We ran DFT (r2SCAN) on zinc-blende vanadium mononitride in F4̄3m, #216 (remark: doubtful) and found that its energy relative to the rock-salt phase is 151.6 meV/atom. We ran PBE+D3(BJ) on Pt₃Hf₂Se₁₀ in P3̄m1, #164 and found that its formation energy is -0.76 eV atom⁻¹. We ran PET-OMat-S (machine-learned potential) on 3C-silicon carbide in F4̄3m, #216 (-2.4% [001] uniaxial strain) and found that its atomic volume is 10.4 Å^3/atom. Measurements on unstrained SiC (F-43m) find a volume of 10.35 Å³/atom (diffraction). We ran DFT (PBEsol) on Ga2AlPAs2 in Cm (-1% biaxial strain in the (001) plane) and found that its m_h* (harmonic average over directions) is 0.181 m0, its E(ε) − E(0) is 2.048 meV/atom and its mean biaxial stress (tension positive) is -1.432 GPa. We ran DFT-LDA on rock-salt strontium telluride (-1.6% biaxial strain parallel to (001)) and found that its m_h* (harmonic average over directions) is 0.303 m0, its E(ε) − E(0) is 6.325 meV/atom and its mean biaxial stress (tension positive) is -1.856 GPa. When WMoSe4 in P-6m2 (+3% biaxial strain in the (0001) plane) is calculated with DFT-LDA, the E(ε) − E(0) is 24.20 meV/atom and the mean biaxial stress (tension positive) is 6.423 GPa. We ran DFT (PBEsol) on niobium(V) oxide in Pmmn, #59 and found that its lattice parameter a is 3.819 Å, its b lattice parameter is 12.89 Å, its c-axis lattice parameter is 3.953 Å, its ρ is 4.536 g/cc and its mean nearest-neighbor separation is 1.860 Å. In the lab, Nb2O5 (phase not stated) shows a density of 4.55 g/cm³. We ran HSE03 on TaNbV2O10 in Pm and found that its calculated E_g^dir is 2.677 eV. When Cu₃Co in Cmmm, #65 is calculated with MACE-MPA-0 (machine-learned potential), the formation energy is 0.12 eV atom⁻¹. We ran DFT (PBE) on Al₇Cu₃Ir₂Ru₂ in P4mm, #99 (+2.4% biaxial strain parallel to (100)) (remark: doubtful) and found that its E(ε) − E(0) is 12.54 meV/atom. When GeSnO4 in Cmmm (+3% uniaxial strain along [010]) is calculated with rigid-ion Morse (force field), the atomic volume is 10.9 Å^3/atom. We ran DFT (PBE) on NiPt₂Fe in P4/mmm, #123 (+2% biaxial strain parallel to (110)) and found that its mean density of states in a window of roughly ±0.2 eV centred on E_F is 0.867 states/eV per atom, its near-E_F spin polarization is -55.35 %, its maximum local spin moment is 3.211 μ_B, its E(ε) − E(0) is 12.67 meV/atom and its mean biaxial stress (tension positive) is 7.265 GPa. When TiPdSi2 in P21/m (+1.2% biaxial strain in the (100) plane) is calculated with DFT-LDA, the mean density of states in a window of roughly ±0.2 eV centred on E_F is 0.338 states/eV per atom, the E(ε) − E(0) is 2.374 meV/atom and the mean biaxial stress (tension positive) is 2.176 GPa. When ZnCdSSe in P3m1, #156 is calculated with DFT (PBE), the softest optical mode frequency at q = 0 (negative if unstable) is 45.47 1/cm. When rhombohedral LN in R3c, #161 is calculated with DFT-LDA (remark: without LO-TO splitting), the highest Γ-point phonon frequency is 890 1/cm. In experiments on LiNbO3 (R-3), the highest zone-centre phonon is 738 cm⁻¹ (powder, Raman scattering). When TiMn4Fe3O12 in Im-3 is calculated with PBE+U, the total magnetic moment per atom is 1.30 μB/atom. When SnSiO4 in Ima2 is calculated with HSE06@PBE, the calculated VBM–CBM gap is 4.32 eV. We ran revTPSS on Al₄B₂N₃Sb₃ in P3m1, #156 (with the lattice vectors of Al₄B₂N₃As₃) and found that its mean density of states in a window of roughly ±0.4 eV centred on E_F is 0.264 states/eV per atom. We ran DFT-LDA on Sc4InN5 in C2/m and found that its m_h* (harmonic average over directions) is 0.515 m0. We ran GW (G0W0 from PBEsol) on Ge₄S₂SeTe in Pm, #6 (remark: doubtful: the step to a band edge, which was taken from another method's bands, may not hold here) and found that its calculated VBM–CBM gap is 0.45 eV. We ran DFT (PBEsol) on CdZn3O4 in R3m and found that its bulk elastic modulus is 130 GPa. We ran r2SCAN+rVV10 on 1T-iron(II) chloride and found that its mean density of states in a window of roughly ±0.2 eV centred on E_F is 0.696 states/eV per atom, its average v_F is 1.687 10⁵ m/s, its near-E_F spin polarization is -100 % and its maximum local spin moment is 3.608 μ_B. As measured, FeCl2 (hexagonal, R-3m) has an ordered moment of 4.4 μB (for Fe, neutron diffraction). When hexagonal gallium(III) phosphide (+1.5% biaxial strain parallel to (0001)) is calculated with PET-OMat-S (machine-learned potential), the E(ε) − E(0) is 5.455 meV/atom and the mean biaxial stress (tension positive) is 2.708 GPa. When Zr₂CaSrO₆ in Pmm2, #25 is calculated with DFT (PBEsol) (remark: doubtful), the m_h* (harmonic average over directions) is 1.820 m0. When niobium disulphide in P6₃/mmc, #194 is calculated with r2SCAN+rVV10 (remark: without LO-TO splitting), the highest Γ-point phonon frequency is 405 1/cm. As measured, NbS2 (3-layer polytype, R3m) has a highest zone-centre phonon of 450 cm⁻¹ (Raman spectroscopy). We ran DFT (PBEsol) on Al₂FeLa₃O₉ in P4/mmm, #123 and found that its lattice parameter a is 3.775 Å, its c-axis lattice parameter is 11.39 Å, its ρ is 6.861 g/cc and its mean nearest-neighbor separation is 2.041 Å. When ordered CdSe₀.₇₅S₀.₂₅ in Pm3̄m, #221 (+2% biaxial strain parallel to (001)) is calculated with RPBE, the E(ε) − E(0) is 5.238 meV/atom and the mean biaxial stress (tension positive) is 1.678 GPa. We ran DFT (r2SCAN) on cubic vanadium monocarbide and found that its atomic volume is 8.9 Å^3/atom. Measurements on it find a volume of 9.14 Å³/atom (diffraction). We ran DFT (r2SCAN) on cubic perovskite lead metastannate and found that its atomic volume is 13.5 Å^3/atom. Experimentally, PbSnO3 (Fd-3m) has a volume of 15.39 Å³/atom (diffraction). We ran HSE06@PBE on Zr₃Si₃N₈ in Imm2, #44 and found that its calculated VBM–CBM gap is 2.24 eV. When ordered WS₁.₅Se₀.₅ in P3m1, #156 (+2.4% biaxial strain parallel to (0001)) is calculated with MS2, the calculated VBM–CBM gap is 0.52 eV. When Ag₃Ca₃AsP₂ in P6̄2c, #190 is calculated with r2SCAN+D3(BJ)-ATM, the calculated VBM–CBM gap is 0.00 eV.